DFT results

Compound & Symmetry & System & Method & Heat of formation [eV/atom] & measured \\
\hline
NaLiZnTe2 & P3m1 & - & r2SCAN+rVV10 & -0.90 & - \\
Hg-1212 (HgCu$_2$CaBa$_2$O$_6$) & - & - & r2SCAN meta-GGA & -1.89 & - \\
VCdAgO$_4$ & Cmcm, No. 63 & - & r2SCAN meta-GGA & -1.76 & - \\
PtTi$_3$N & Pm$\bar{3}$m, No. 221 & - & r2SCAN meta-GGA & -1.34 & - \\
MoCu$_2$O$_5$ & C2/m, No. 12 & - & r2SCAN+U+rVV10 & -1.32 & - \\
Sr2Bi2S5 & Pnma & - & r2SCAN+rVV10 & -1.35 & - \\
Na$_2$SiP$_2$ & Ibam, No. 72 & - & r2SCAN meta-GGA & -0.53 & - \\
AgYO$_2$ & R$\bar{3}$m, No. 166 & - & r2SCAN meta-GGA & -2.48 & - \\
ThSe$_2$Br$_2$ & P$\bar{1}$, No. 2 & - & r2SCAN+rVV10 & -1.60 & - \\
AlMnZr & Amm2, No. 38 & - & r2SCAN meta-GGA & -0.42 & - \\
Rb$_3$BAs$_2$ & C2/c, No. 15 & - & HSE06 hybrid DFT & -0.38 & - \\
BaTe$_3$ & P$\bar{4}$2$_1$m, No. 113 & - & r2SCAN meta-GGA & -1.07 & - \\
K2S2 & P-62m & - & r2SCAN+rVV10 & -1.12 & formation enthalpy -432 kJ/mol (powder, 298.15 K, National Bureau of Standards selected value from evaluated thermochemical measurements) \\
trirutile ZnSb$_2$O$_6$ & - & - & r2SCAN meta-GGA & -1.60 & - \\
Sn$_2$Cd$_2$As$_3$N & C2, No. 5 & - & r2SCAN meta-GGA & -0.05 & - \\
InNaK$_2$As$_2$ & Ibam, No. 72 & - & r2SCAN+rVV10 & -0.65 & - \\
Pd$_3$BaP$_2$ & C2/m, No. 12 & - & r2SCAN meta-GGA & -0.78 & - \\
Al$_2$Ca$_2$BaO$_6$ & P2$_1$/c, No. 14 & treated as non-magnetic & r2SCAN meta-GGA & -3.14 & - \\
Ag4TeSe2 & P1 & - & r2SCAN meta-GGA & -0.08 & - \\
Cu$_5$Na$_2$Si$_4$O$_{14}$ & P$\bar{1}$, No. 2 & - & r2SCAN+U & -2.07 & - \\
Cs2AgAlF6 & Fm-3m & - & r2SCAN meta-GGA & -3.06 & - \\
Li2Cd2O3 & C2/m & - & r2SCAN meta-GGA & -1.51 & - \\
cristobalite-like GeSe$_2$ & I$\bar{4}$2d, No. 122 & - & r2SCAN+rVV10 & -0.30 & GeSe2 (phase not stated): formation enthalpy -0.322 eV/atom (single crystal, 298.15 K, mean of two discrepant calorimetric methods, uncertainty 12 kJ/mol, fluorine combustion) \\
SrLiSb & Pnma, No. 62 & - & r2SCAN meta-GGA & -1.14 & - \\
D022 VAl3 & I4/mmm & - & r2SCAN meta-GGA & -0.34 & formation enthalpy -111 kJ/mol, or -0.288 eV per atom (at 298 K, by calorimetry) \\
ScSb$_3$Te$_6$ & P2$_1$/m, No. 11 & - & r2SCAN+rVV10 & -0.39 & - \\
AlIn$_2$N$_3$ & Cmc2$_1$, No. 36 & - & r2SCAN meta-GGA & -0.60 & - \\
InBiO$_4$ & P2/c, No. 13 & - & r2SCAN+rVV10 & -1.36 & - \\
Zn$_2$As$_2$O$_7$ & C2/c, No. 15 & - & HSE06 hybrid DFT & -1.40 & - \\
ZnTi$_2$N MAX phase & - & - & GGA-PBEsol & -1.14 & - \\
Co3GaSn5 & C2/m & - & r2SCAN meta-GGA & 0.08 & - \\
BeCa$_2$Si$_2$O$_7$ & P$\bar{4}$2$_1$m, No. 113 & - & r2SCAN meta-GGA & -3.24 & - \\